First-principles data

Pa3P4 [I-43d], Cl substituting for P, 1 in 16 by PET-OMat-S (machine-learned potential) -> energy of substitution 0.18 eV
GaZn₃Ag₄Ba₂ [P4̄m2], neutral silver vacancy (VAg) (site 1 of 3), 30-atom supercell, elemental reference states by r2SCAN+SOC -> formation enthalpy 0.58 eV
Al₃LaSi [I4mm], gallium at the aluminum position (GaAl) (5-fold site), substitution level 1/15 by LAK (remark: doubtful: it includes the strain energy of another functional's geometry) -> energy of substitution -0.32 eV
PtCo₃Fe [P2₁/m], (010)-oriented surface, slab thickness = 5.4 Å by EV93 -> net magnetic moment μ 1.82 μ_B/atom
SrAuN [P4/nmm] by DFT-r2SCAN -> density of electronic states g(E) within roughly 0.4 eV on either side of the Fermi level 0.616 states/eV per atom
BiAl₂Pd₉ [P4/mmm], neutral aluminum vacancy (VAl), 48-atom supercell, elemental reference states by r2SCAN+D3(BJ)-ATM+SOC (remark: doubtful: it includes the strain energy of another functional's geometry) -> formation enthalpy 3.70 eV
Zn₂Hg₂SeTe₃ [Pm], neutral mercury vacancy (VHg) (site 4 of 4), 32-atom supercell, elemental reference states by DFT (LDA) (remark: doubtful: it includes the strain energy of another functional's geometry) -> formation enthalpy 1.68 eV
NbZr₂LaO₈ [C2], neutral oxygen vacancy (VO) (3-fold site), 24-atom supercell, elemental reference states by TM (remark: doubtful: it includes the strain energy of another functional's geometry) -> formation enthalpy 5.25 eV
cupric oxide (CuO) [P4₂/mmc], gallium at the copper position (GaCu), substitution level 1/16 by DFT-PBEsol -> energy of substitution -1.53 eV
Sn₃TaS₈ [C2/m] by optPBE-vdW -> volume per atom 23.7 Å³/atom
PdY₂Ge [P2₁/m], (110)-oriented surface, slab thickness = 10.0 Å by DFT-r2SCAN -> density of electronic states g(E) within roughly 0.2 eV on either side of the Fermi level 0.742 states/eV per atom
SiBiTe₃ [R3̄] by PET-OMAD-S+D3(BJ) (machine-learned potential) -> ΔE_f -0.14 eV per atom
In₅As₂Sb₃ [Imm2], (010)-oriented surface, slab thickness = 11.2 Å by DFT-HSE06 -> E_vac − E_VBM 5.04 eV
Rh₄RuHf₅, (110) film, ca. 9 Å thick, outermost rhodium exchanged for cobalt by DFT-r2SCAN -> work function 4.02 eV
Hg₂Ca [P6/mmm], neutral calcium vacancy (VCa), Hg-rich environment, 36 atoms per supercell by r2SCAN+SOC (remark: doubtful: it includes the strain energy of another functional's geometry) -> formation enthalpy 0.66 eV
Sb₂SeTe₂ [P2₁/m], sheet, 2-layer-thick film by HSE06+D3 -> calculated minimum vertical band gap 0.801 eV [measured: bulk Sb2SeTe2 (alloy, R-3m): band gap = 0.38 eV (4.2 K, infrared transmission)]
Mg2AgAlS4 [I-42m], (100) surface, 11.3 Å film by DFT-r2SCAN -> calculated minimum vertical band gap 2.141 eV
Zr₂ScMg₃ [C2/m] by WC -> density of electronic states g(E) within roughly 0.4 eV on either side of the Fermi level 0.932 states/eV per atom
ReVMo₂Te₈ [Imm2], neutral molybdenum interstitial (Moᵢ), 24-atom supercell by DFT-r2SCAN (remark: doubtful: the moment doesn't fit the electron count, so bands are partly filled on this k-mesh) -> calculated energy gap between occupied and unoccupied states 0.000 eV
Nb₂WTi₂C₅ [R3m] by DFT-r2SCAN -> density of electronic states g(E) within roughly 0.4 eV on either side of the Fermi level 0.310 states/eV per atom
Al₄AuPt₃La₂ [P4̄m2], neutral platinum vacancy (VPt) (5-fold site), 40-atom supercell by DFT-r2SCAN -> average outward breathing displacement of the defect's nearest neighbours 0.141 Å, greatest distance moved by any host atom 0.172 Å
tetragonal perovskite strontium hafnate, iridium at the strontium position (IrSr), substitution level 1/6 by SOGGA -> net spin magnetization integrated over the cell 3 μ_B, largest local magnetic moment (spin contribution) 2.267 μ_B
Ni₃Pt₅Co₂ [C2/m], (100)-oriented surface, slab thickness = 12.2 Å by PET-OMat-S (machine-learned potential) -> surface energy γ 2.35 J/m²
Ta₄C₂N [R3̄m], (112̄0)-oriented surface, slab thickness = 4.7 Å by BEEF-vdW -> work function 3.95 eV